Calculated properties

Crystal & Space group & System & measured & Method & Remark & Result \\
\hline
NaI & Fm-3m & - & bulk modulus 15.1 GPa (rocksalt, 293 K) & PBE & - & bulk modulus 15 GPa \\
sphalerite ZnSe & - & +2% (001) biaxial strain & unstrained ZnSe (F-43m): volume 22.55 Å³/atom (diffraction) & PBE & - & volume 24.0 Å³/atom \\
B2 RuAl & Pm$\bar{3}$m & uniaxially strained by -1.6% along [110] & - & PBEsol & - & electron-phonon coupling constant λ 0.366; electrons' mean free path at 300 K 8.913 nm \\
cubic Al1 Cu2 Ni1 & F$\bar{4}$3m & - & - & LDA & - & volume 11.2 Å³/atom \\
L12 Pt$_{3}$Sn & - & - & volume 16.00 Å³/atom (diffraction) & PBEsol & - & volume 16.1 Å³/atom \\
W3Ag & Pm-3m & - & - & WC & - & density of states within about 0.2 eV of the Fermi level 0.558 states/eV per atom; mean Fermi velocity 6.264 10⁵ m/s \\
hexagonal Ag1 Al1 & P$\bar{6}$m2 & - & - & PBEsol & - & elastic constant C13 77.33 GPa; elastic constant C33 197.6 GPa; elastic constant C44 34.07 GPa; Poisson's ratio (Hill average) 0.347; longitudinal speed of sound in a polycrystal 4.726 km/s; transverse speed of sound in a polycrystal 2.288 km/s \\
rock-salt ZrC & Fm$\bar{3}$m & - & volume 12.98 Å³/atom (298 K, diffraction) & PBEsol & - & volume 12.7 Å³/atom \\
tetragonal Ag1 Au1 & P4/mmm & - & - & PET-OMAD-S (machine-learned potential) & - & bulk modulus 135 GPa \\
rock-salt LiBr & - & 5 GPa & LiBr (Fm-3m) at ambient pressure: band gap 7.9 eV & HSE06 & - & computed band gap 6.81 eV \\
trigonal Ga3 Ni2 & P$\bar{3}$m1 & ε$_{biax}$ = +2% in the (0001) plane, all other strains zero & - & PBEsol & doubtful & energy relative to the unstrained cell 10.61 meV/atom \\
L12 Ni$_{3}$Sn & Pm$\bar{3}$m & - & - & LDA+SOC & doubtful: the average over energy may be far from the value at the Fermi level itself, and can even change the other way & density of states within about 0.2 eV of the Fermi level 0.687 states/eV per atom \\
hexagonal Ca1 Hg2 & P6/mmm & - & - & r2SCAN & - & volume 25.5 Å³/atom \\
cubic Pd & Fm$\bar{3}$m & 2 GPa & Pd (Fm-3m) at ambient pressure: bulk modulus 195 GPa & PBEsol & - & bulk modulus 214 GPa \\
tetragonal C2 Ta1 Ti1 & P4/mmm & - & - & PBE & - & density of states within about 0.2 eV of the Fermi level 0.295 states/eV per atom; mean Fermi velocity 6.975 10⁵ m/s \\
In & I4/mmm & +1.5% biaxial strain in the (110) plane & unstrained In (I4/mmm): resistivity 8.37 μΩ cm (293 K, handbook value) & r2SCAN & doubtful & resistivity at 300 K 9.7 μΩ cm \\